According to LAK, Zr2PdNi3In2 (space group P-4m2) (remark: doubtful: it includes the strain energy of another functional's geometry) has a ΔE_f of -0.38 eV atom⁻¹.
At the SevenNet-l3i5 (machine-learned potential) level, ordered Au2Te0.5Se2.5 (space group I4/m) shows a VRH shear modulus G of 14.37 GPa, an E_VRH of 39.44 GPa, a C11 of 58.61 GPa, a C12 of 29.81 GPa, a C13 of 49.44 GPa and a C33 of 152.9 GPa.
At the B3LYP+SOC level, Mg2Cd5STe6 (space group R3m) shows a theoretical bandgap energy of 1.11 eV.
According to MACE-MPA-0+D3(BJ) (machine-learned potential), Sc4S3O4 (space group Amm2) has a highest Γ-point phonon frequency of the simulation cell of 557.3 cm-1.
According to HSE06, Zn3MoN4 (space group Pmn21) has a theoretical bandgap energy of 3.29 eV.
According to r²SCAN, LiIrS2 (space group P3m1) has an orientationally averaged effective hole mass (harmonic average) of 0.987 m_e.
At the HISS level, Mg2TiNbO6 (space group R3) shows a largest local spin magnetic moment μ_spin of 0.765 Bohr magnetons.
According to BLYP, TiCoPtGa (space group I-4m2) has a DOS within ~0.2 eV of E_F of 0.611 states/eV per atom and an avg. Fermi velocity v_F of 1.875 10⁵ m/s.
At the HSE06 level, Cr2MoVN4 (space group P3m1) (biaxially strained by +2.4% in the (0001) plane, cell otherwise fixed) shows a DOS within ~0.2 eV of E_F of 0.361 states/eV per atom, a strain energy of 25.29 meV atom⁻¹ and a half-trace of the in-plane stress tensor (compression negative) of 18.39 GPa.
According to PET-OMAD-S (machine-learned potential), Pt2Si (space group I4/mmm) has a volume per atom of 14.2 Å³ per atom. Experiment gives it a volume of 15.49 Å³/atom (diffraction).
At the HSE06 level, InGaAl2SbAs3 (space group Cm) shows a ρ of 4.713 g/cc, a mean NN distance of 2.506 Å, a lattice parameter a of 13.85 Å, a unit-cell parameter b of 4.180 Å, a length of lattice vector c of 7.226 Å and a conventional unit-cell parameter β of 99.82 °.
According to r²SCAN, Ta2Nb3Mn (space group R-3m) has a ΔE_f of 0.09 eV atom⁻¹.
According to PBEsol, LaYRu2Co2B4 (space group C222) has a B_0 of 133 GPa.
According to PBEsol, ordered Mg0.4Zn0.6O (space group Imm2) has a volume per atom of 11.8 Å³ per atom.
According to PBEsol, NbMoAs2 (space group P3m1) has a lattice parameter a of 3.336 Å, a length of lattice vector c of 13.63 Å, a ρ of 8.557 g/cc and a mean NN distance of 2.562 Å.
According to rVV10, As2S3 (arsenic trisulfide) (space group Pmn21) (at the lattice parameters of P2S3) (remark: without LO-TO splitting) has an ω_max(Γ) of 343 cm-1.
At the r²SCAN level, orthorhombic tantalum(V) nitride shows an average high-frequency dielectric constant of 9.419 and a polarization-averaged long-wavelength refractive index of 3.069.
According to PET-OMAD-S (machine-learned potential), NaCu3S2 (space group P-3m1) (remark: without LO-TO splitting) has an ω_max(Γ) of 435 cm-1.
According to PBEsol+U, GdTi2Mn3 (space group P4/mmm) (remark: not the ground state) has a DOS within ~0.2 eV of E_F of 0.946 states/eV per atom, a degree of spin polarisation around E_F of -51.40 % and a largest local spin magnetic moment μ_spin of 6.913 Bohr magnetons.
According to r²SCAN, Y2Se2S (space group P-1) has an average distance from S to its 4 nearest neighbors of 2.743 Å.
According to AFQMC, CaMg2S3 (space group Immm) has a cohesive energy per atom of 4.271 eV atom⁻¹.
According to MACE-MPA-0 (machine-learned potential), InAl2 (space group R-3m) has a C44 of 8.85 GPa, a Poisson's ratio (Hill) of 0.436, a polycrystalline longitudinal elastic wave velocity v_l of 3.574 km s⁻¹, an isotropic aggregate V_S of 1.201 km s⁻¹ and a Debye temperature from elastic constants of 141.6 K.
According to SCAN, NaZnP (space group P-6m2) has a ΔE_f of -0.50 eV atom⁻¹.
At the PET-OMat-S (machine-learned potential) level, HfAuAg (space group I4mm) shows a B_0 of 135 GPa.
At the PET-OMAD-S (machine-learned potential) level, Mg3Hg3Se5Te (space group P3m1) shows a B_0 of 45 GPa.
At the PBEsol level, Cs2SrH4 (space group I4/mmm) shows a minimum optical phonon frequency ω_min at the Γ point (imaginary modes negative) of 42.27 cm-1.
At the r²SCAN level, W2Au3Zn (space group P4/mmm) shows a volume per atom of 16.0 Å³ per atom.
At the HISS level, Sr2Ir3Cu (space group R-3m) shows a theoretical bandgap energy of 0.00 eV.
According to PBEsol, ordered ZnS0.5Te0.5 (space group I-42d) has a minimum optical phonon frequency ω_min at the Γ point (imaginary modes negative) of 65.85 cm-1.
According to HSE06, Ca2AlTaO6 (space group Fm-3m) has a theoretical bandgap energy of 5.24 eV.
According to rVV10, Hf4S3Se3Te2 (space group P3m1) has a minimum optical phonon frequency ω_min at the Γ point (imaginary modes negative) of 11.48 cm-1.
According to PBEsol, W2CrSi2C5 (space group P3m1) has a DOS within ~0.2 eV of E_F of 0.425 states/eV per atom, a degree of spin polarisation around E_F of 15.58 % and a largest local spin magnetic moment μ_spin of 1.041 Bohr magnetons.